olivine Mn2GeO4: calculated and measured properties

Bulk modulus. Calculations give 122 GPa with r2SCAN and 121 GPa with r²SCAN+U. In the lab it is 123 GPa (olivine, powder, 300 K, high-pressure synchrotron x-ray diffraction).

Transverse speed of sound. Calculations give 3.13 km/s with r²SCAN+U. Measurements give 3.3 km/s (olivine structure, polycrystal, bulk density 4.72 g/cm3) and 3.39 km/s (olivine structure, polycrystal, bulk density 4.72 g/cm3).

Density. Calculations give 4.79 g/cm³ with HSE06, 4.78 g/cm³ with r²SCAN+U and 4.84 g/cm³ with r2SCAN. Experiment gives 4.82 g/cm³ (α, olivine type, X-ray density) and 4.79 g/cm³ (α, olivine type, X-ray density).

Néel temperature. Calculations give 44 K with r²SCAN+U. Experiment gives 47 K (olivine, highest of three magnetic transitions).

Longitudinal speed of sound. Calculations give 6.19 km/s with r²SCAN+U. In the lab it is 6.1 km/s (olivine structure, polycrystal, bulk density 4.72 g/cm3).

Curie-Weiss temperature. Calculations give -109 K with r²SCAN+U. Experiment gives -162 K (orthorhombic).